{"compound": "hexagonal-diamond Ge", "space_group": "P63/mmc", "method": "DFT-PBEsol", "V/N [Å^3/atom]": 22.8, "measured": "Ge (Fd-3m): volume = 22.64 Å³/atom (298 K, diffraction)"}
{"compound": "chalcopyrite CuInS2", "space_group": "I-42d", "method": "DFT-PBE", "V/N [Å^3/atom]": 21.9, "measured": "volume = 21.04 Å³/atom (diffraction)"}
{"compound": "TaSiC2", "space_group": "P63mc", "method": "PET-OMat-S (machine-learned potential)", "V/N [Å^3/atom]": 12.4}
{"compound": "MgCd2O3", "space_group": "Cm", "method": "DFT-PBEsol", "V/N [Å^3/atom]": 14.7}
{"compound": "Ba2PtLiAs2", "space_group": "Amm2", "method": "DFT-PBEsol", "V/N [Å^3/atom]": 25.4}
{"compound": "ordered W0.25Mo0.75", "space_group": "R-3m", "method": "DFT-PBE", "V/N [Å^3/atom]": 15.9}
{"compound": "In2AlAs2Sb", "space_group": "P3m1", "method": "MACE-MPA-0 (machine-learned potential)", "V/N [Å^3/atom]": 29.7}
{"compound": "CdGeSe3", "space_group": "R3m", "method": "rVV10", "V/N [Å^3/atom]": 23.7}
{"compound": "zvyagintsevite (Pd3Pb)", "method": "DFT-r2SCAN", "V/N [Å^3/atom]": 16.9, "measured": "volume = 16.16 Å³/atom (diffraction)"}
{"compound": "Ir4Pt2CoNiSi8", "space_group": "Cm", "method": "DFT-PBEsol", "V/N [Å^3/atom]": 13.8}
{"compound": "Ru2GeSi", "space_group": "P21", "method": "MACE-MPA-0 (machine-learned potential)", "V/N [Å^3/atom]": 13.9}
{"compound": "Mg2CdZnO4", "space_group": "P3m1", "method": "DFT-r2SCAN", "V/N [Å^3/atom]": 12.9}
{"compound": "Ga2NAs", "space_group": "P3m1", "method": "DFT-PBEsol", "V/N [Å^3/atom]": 16.6}
{"compound": "B2 ScAg", "space_group": "Pm-3m", "method": "DFT-PBE", "V/N [Å^3/atom]": 20.4, "measured": "volume = 19.86 Å³/atom (diffraction)"}
{"compound": "MnTe", "space_group": "P63/mmc", "method": "DFT-PBEsol", "remark": "not the ground state", "V/N [Å^3/atom]": 20.8, "measured": "MnTe (Fm-3m): volume = 26.73 Å³/atom (diffraction)"}
{"compound": "Ni3Zn2Ga", "space_group": "P4/mmm", "method": "MACE-MPA-0 (machine-learned potential)", "V/N [Å^3/atom]": 12.2}
{"compound": "ScInGe2Sb2Te8", "space_group": "R3m", "method": "DFT (LDA)", "V/N [Å^3/atom]": 28.7}
{"compound": "GeSi2N4", "space_group": "I-42d", "method": "MACE-MPA-0 (machine-learned potential)", "V/N [Å^3/atom]": 10.4}
{"compound": "ordered In0.5Ga0.5S", "space_group": "R3m", "method": "SevenNet-0+D3(BJ) (machine-learned potential)", "V/N [Å^3/atom]": 23.6}
{"compound": "ordered Hf0.75Zr0.25Se2", "space_group": "C2/m", "method": "r2SCAN+D3(BJ)", "V/N [Å^3/atom]": 25.2}
{"compound": "NiAgIn4", "space_group": "I422", "method": "MACE-MPA-0 (machine-learned potential)", "V/N [Å^3/atom]": 20.9}
{"compound": "TiSe", "space_group": "Pnma", "method": "PET-MAD-S 1.6 (machine-learned potential)", "V/N [Å^3/atom]": 17.5, "measured": "volume = 17.56 Å³/atom (diffraction)"}
{"compound": "B2 ScRh", "space_group": "Pm-3m", "method": "rVV10", "V/N [Å^3/atom]": 17.0, "measured": "volume = 16.45 Å³/atom (diffraction)"}
{"compound": "ordered Al0.5Ga0.5As", "space_group": "P-4m2", "method": "PET-OMAD-S (machine-learned potential)", "V/N [Å^3/atom]": 22.8}
{"compound": "Mg2H2O3", "space_group": "P-3m1", "method": "rev-vdW-DF2", "V/N [Å^3/atom]": 8.6}
{"compound": "Ag3In4Bi", "space_group": "Pm", "method": "r2SCAN+rVV10", "V/N [Å^3/atom]": 23.4}
{"compound": "ordered Pd3PtGe0.5Si3.5", "space_group": "Pm", "method": "PET-MAD-S 1.6 (machine-learned potential)", "V/N [Å^3/atom]": 15.0}
{"compound": "ordered Si0.5Sn0.5", "space_group": "Cm", "method": "vdW-DF-C09", "V/N [Å^3/atom]": 27.4}
{"compound": "YInF6", "space_group": "C2", "method": "DFT-PBEsol", "V/N [Å^3/atom]": 19.1}
{"compound": "In", "space_group": "I4/mmm", "method": "RPBE", "V/N [Å^3/atom]": 28.2, "measured": "volume = 26.14 Å³/atom (diffraction)"}
{"compound": "ordered Si0.5Ge0.5", "space_group": "Ama2", "method": "DFT-r2SCAN", "V/N [Å^3/atom]": 21.3}
{"compound": "CuAu-ordered In0.5Ga0.5Sb", "space_group": "P-4m2", "method": "DFT (LDA)", "V/N [Å^3/atom]": 30.4}